Computed values

| formula | symmetry | functional | cell volume per atom [Å3/atom] | measured |
|---|---|---|---|---|
| BaLa2NbN4 | Cmcm | r2SCAN | 19 | - |
| ordered ScHf₀.₅Zr₀.₅ | R3m | r2SCAN | 24 | - |
| C₁₄H₁₄Cu₂I₂N₄ | P1̄ | r²SCAN+rVV10 | 11 | volume 11.64 Å³/atom (150 K, diffraction) |
| CaAsN | P2₁/m | r2SCAN | 18 | - |
| Sr2Cu3Ga4Al | P-4m2 | r2SCAN | 19 | - |
| NbTeSe | R3m | r²SCAN+rVV10 | 25 | - |
| Sc₄RuIr | P4/mmm | r2SCAN | 20 | - |
| Ba2Pd6AlAs | R-3m | r2SCAN | 22 | - |
| K₂AgVS₄ | Fddd | r²SCAN+rVV10 | 25 | volume 26.18 Å³/atom (diffraction) |
| calcium arsenate | R3̄m | r2SCAN | 13 | - |
| CaPdF4 | P21/c | r2SCAN | 14 | - |
| Ca2ZrPd9 | P4/mmm | r2SCAN | 17 | - |